Calculated properties

GGA-PBE run on InGa2As3 [I-4m2] finished: calculated bandgap = 0.0 eV
HSE run on SnTiPb₂O₆ [P4/mmm, tetragonal], P4/mmm-type order, 33% pairs of dissimilar atoms (remark: doubtful: it includes the strain energy of another functional's geometry) finished: energy relative to the ordered Fm3̄m structure = 10.74 meV atom⁻¹
GGA-PBE run on Zn₂MgO₃ [Cm, monoclinic] finished: cell volume per atom = 12 Å3/atom
PET-OMat-S (machine-learned potential) run on AlGaInSb₃ [Imm2, orthorhombic], under +3% shear between [010] and [100] finished: lowest zone-center optical phonon frequency (negative if imaginary) = 43.49 1/cm
GGA-PBEsol run on CuMg₃S₄ [P6̄m2, hexagonal] (remark: doubtful) finished: density of electronic states g(E) within roughly 0.2 eV on either side of the Fermi level = 0.365 states/eV per atom, largest on-site spin moment = 0.365 Bohr magnetons
GGA-PBEsol run on MnS [P63/mmc] finished: largest on-site spin moment = 4.035 Bohr magnetons; vs expt.: MnS (α, Fm-3m): ordered moment 5 μB (for Mn, 4.2 K)
GW (G₀W₀@PBEsol) run on SnLi₂N₂ [P3̄m1, trigonal], under +2.25% shear between [0001] and [11̄00] finished: calculated minimum vertical band gap = 3.193 eV
SevenNet-0 (machine-learned potential) run on Nb₅TaC₆ [P6̄, hexagonal], (0001) in-plane biaxial strain of +1% finished: cell volume per atom = 12 Å3/atom
DFT-LDA run on SnSe2, sheet, +1.2% biaxial strain in its plane (remark: without LO-TO splitting) finished: highest Γ-point phonon frequency = 257 1/cm
GGA-PBEsol run on Hg₄Mg₂S₃Te₃ [P3m1, trigonal] finished: calculated bandgap = 0.0 eV
SevenNet-l3i5 (machine-learned potential) run on ZrSrI₂ [P3̄m1, trigonal] finished: lowest zone-center optical phonon frequency (negative if imaginary) = 68.70 1/cm
PBE+D3(BJ) run on GeInSbSe₄ [R3m, rhombohedral] finished: formation energy = -0.2 eV atom⁻¹
DFT-LDA run on MoTiTe₄ [P6̄m2, hexagonal] (remark: doubtful: it includes the strain energy of another functional's geometry) finished: formation energy = -0.4 eV atom⁻¹
GGA-PBE run on ordered Ga₀.₇₅Al₀.₂₅As [Pm, monoclinic], under +4.5% shear between [001] and [100] finished: average nearest-neighbor distance ⟨d_NN⟩ = 2.482 Å, min. Ga–1NN distance = 2.484 Å, first-shell Ga bond distance (max.) = 2.510 Å
GW (G₀W₀@LDA) run on ordered Sc₀.₅In₀.₅N [P4/mmm, tetragonal], -0.75% axial strain in the [001] direction finished: calculated minimum vertical band gap = 1.782 eV
PBEsol+U run on WTiO₅ [I4mm, tetragonal] finished: cell volume per atom = 17 Å3/atom
GGA-PBE run on γ-CuI [F-43m], at 4 GPa finished: static ε_r = 7; vs expt.: CuI (F-43m) at ambient pressure: static permittivity 6.5 (experimental value quoted from Hanson et al.)
PBEsol+D3(BJ)-ATM run on TiSi₃O₈ [P4̄m2, tetragonal], +2% axial strain in the [001] direction (remark: doubtful) finished: orientationally averaged effective hole mass (harmonic average) = 1.533 m0
GGA-PBE run on Zr2N2O [I4/mmm] (remark: doubtful) finished: electron effective mass m* = 0.34 m0
PET-OMat-S (machine-learned potential) run on FeIrP [Amm2], -1% biaxial strain in the (001) plane finished: cell volume per atom = 13 Å3/atom
WC run on Mg₃Se₂Te [P3m1, trigonal], (0001) in-plane biaxial strain of -0.75% finished: calculated minimum vertical band gap = 1.659 eV
GGA-PBEsol run on CaCO3 [Pnma], on the lattice of PbCO3 (remark: without LO-TO splitting) finished: highest Γ-point phonon frequency = 1525 1/cm; vs expt.: unstrained CaCO3 (Pnma): highest zone-centre phonon 1575 cm⁻¹ (298 K, Raman spectroscopy)
MACE-MPA-0 (machine-learned potential) run on Ni₄P₃S₅ [R3, rhombohedral] (remark: without LO-TO splitting) finished: highest Γ-point phonon frequency = 383 1/cm
DFT-LDA run on FeMn₂Si [Fm3̄m, cubic] (remark: not the ground state) finished: total magnetic moment per atom = 0.5 Bohr magnetons per atom
r²SCAN run on cesium tetrabromozincate (Cs₂ZnBr₄) [Pnma, orthorhombic], +1.5% axial strain in the [010] direction finished: calculated bandgap = 4.6 eV
PET-OMat-S (machine-learned potential) run on Pt3Ga2Sb2 [C2/m] (remark: without LO-TO splitting) finished: highest Γ-point phonon frequency = 193 1/cm
GGA-PBEsol run on AlRuCe₂O₆ [P4/mmm, tetragonal] finished: calculated bandgap = 0.0 eV
r²SCAN run on AuAg2CuIn12 [Pmm2], at 2 GPa finished: unit cell dimension a = 4.634 Å, cell length b = 5.923 Å, lattice parameter c = 13.77 Å, density = 8.148 g/cc, average nearest-neighbor distance ⟨d_NN⟩ = 2.758 Å, min. In–1NN distance = 2.627 Å
GGA-PBEsol run on AlIn₅Pt₃ [P3m1, trigonal] finished: formation energy = -0.5 eV atom⁻¹
GGA-PBE run on Al₂In₂Ba [Imm2, orthorhombic], (001) in-plane biaxial strain of +3.6% finished: density of electronic states g(E) within roughly 0.2 eV on either side of the Fermi level = 0.348 states/eV per atom
r2SCAN+D4 run on ordered Ga₀.₇₅Al₀.₂₅P₀.₅As₀.₅ [Cm, monoclinic] finished: cell volume per atom = 21 Å3/atom
SevenNet-0 (machine-learned potential) run on BaPbZr2O6 [Pmm2], +3% biaxial strain in the (001) plane, other dimensions held finished: energy difference ΔE with respect to the unstrained lattice = 25.39 meV atom⁻¹, average in-plane normal stress (+ tensile, − compressive) = 8.179 GPa